Crystal & Symmetry & System & Method & Remark & Volume [Å³/atom] & expt. \\
\hline
TiGaBr6 & R-3 & - & r²SCAN & - & 26.9 & - \\
Na$_{2}$Li$_{2}$IrO$_{4}$ & C2/m, No. 12 & - & GGA-PBEsol & - & 11.2 & - \\
Ga$_{4}$Al$_{3}$In$_{3}$P$_{4}$Sb$_{6}$ & Cm, No. 8 & at 6 GPa & GGA-PBEsol & - & 24.6 & - \\
Ta$_{3}$Ag & Pm$\bar{3}$n, No. 223 & - & HSE & - & 17.8 & - \\
Be2Hg2ZnTe5 & I-4m2 & - & GGA-PBEsol & - & 27.9 & - \\
VTiTaO6 & P42nm & - & r²SCAN & - & 10.9 & - \\
TiPt$_{2}$S$_{5}$Se & Cm, No. 8 & +1.5% uniaxial strain along [100] & r²SCAN+D3(BJ) & - & 19.5 & - \\
chalcopyrite AgInS2 & I-42d & -1% uniaxial strain along [110] & r²SCAN & - & 24.5 & unstrained AgInS2 (I-42d): volume 24.16 Å³/atom (diffraction) \\
L12 FePd3 & Pm-3m & at 7.5 GPa & SevenNet-l3i5 (machine-learned potential) & - & 14.2 & - \\
SrLaN & P4/nmm, No. 129 & - & r²SCANh & - & 30.8 & - \\
SrCaSnPbTe$_{4}$ & P2/m, No. 10 & +3% uniaxial strain along [010] & PET-MAD-S 1.6 (machine-learned potential) & - & 34.9 & - \\
NaIn$_{3}$As$_{2}$S$_{2}$ & P$\bar{4}$m2, No. 115 & - & PET-MAD-S 1.6 (machine-learned potential) & - & 27.7 & - \\
chrome carbide & Cmcm, No. 63 & - & r²SCAN & - & 8.8 & Cr3C2 (Pnma): volume 8.98 Å³/atom (diffraction) \\
Co2Ag3Cu2 & C2/m & - & EAM (force field) & - & 14.2 & - \\
Sc$_{6}$Ru$_{3}$Pt$_{2}$ & Immm, No. 71 & - & r²SCAN & - & 17.9 & - \\
C$_{14}$H$_{30}$Cl$_{2}$N$_{4}$O$_{8}$ & P1, No. 1 & at 1 GPa & r²SCAN+D3(BJ) & doubtful: the cell isn't fully relaxed & 7.8 & C14H30Cl2N4O8 (P1) at ambient pressure: volume 8.63 Å³/atom (293 K, diffraction) \\